WC gives a gallium substitutional on iron in Co2FeAl (No. 225) (1-in-8 replacement) a N(E) within ~0.4 eV of E_F of 0.453 states/eV per atom, a total magnetization of the cell of 34.82 μB and a maximum local spin moment of 2.645 μB.
In the lab, GeSe (orthorhombic (GeS-type, Pnma)) shows an ionisation energy of 5.47 eV (photoemission). RPBE gives a sheet of alpha-GeSe (Pnma) (2 layers) an IP of 4.39 eV.
HSE06@PBE gives a (110)-oriented surface of Sn2S3Se (No. 44) (10.5 Å thick layer) a theoretical min. direct gap of 1.493 eV.
DFT (LDA) predicts that a neutral Hg-on-Zn antisite (site 2 of 2) in CdHg2Zn2Te5 (Cm) (30-atom cell) has an avg. 1NN radial relaxation around the defect (+ outward, − inward) of 0.153 angstrom and a largest displacement of a host atom of 0.166 angstrom.